- O2Si in C222_1, #20: GLLB-SC electron effective mass 0.59 m₀ [lab value: O2Si (amorphous): electron mass 0.5 m_e (film, tunnelling effective mass, thermally grown thin oxide, Fowler-Nordheim tunnelling)]
- CdSe in F-43m, on the lattice of CdS: PBEsol (remark: doubtful) low-frequency dielectric constant 10.2 [lab value: unstrained CdSe (P63mc): static permittivity 10.2 (300 K, for longitudinal acoustic mode)]
- zinc-blende GaP in F-43m: PBE cell volume per atom 20.8 Å3/atom [lab value: volume 20.24 Å³/atom (diffraction)]
- AsGa2InSb2 in I-4m2, #119: PET-OMAD-S (machine-learned potential) heat of formation -0.13 eV atom⁻¹
- CaGeH2O4 in I-42d, #122, at 3 gigapascals: HSE06@PBE theoretical band gap 6.33 eV
- CdBeZn2Se2Te2 in Cmm2: HSE06@PBE theoretical band gap 1.99 eV
- silver copper vanadium oxide AgCuVO4 in Pnma, #62: PBE+U cell volume per atom 12.6 Å3/atom
- ordered In0.25Ga0.25Sc0.5N in Pm, #6: LDA theoretical band gap 1.69 eV
- aluminum tantalum oxide AlTaO4 in C2/m, #12: LDA (remark: doubtful: it includes the strain energy of another functional's geometry) heat of formation -3.36 eV atom⁻¹
- titanium chromium iodide TiCrI6 in R3, #146: LDA net spin moment 0.50 Bohr magnetons per atom
- SSeZr, sheet: vdW-DF-C09 electron effective mass 0.40 m₀
- ordered Ge0.5Si0.5C in P-6m2, #187: LDA (remark: without LO-TO splitting) highest Γ-point phonon frequency 958 1/cm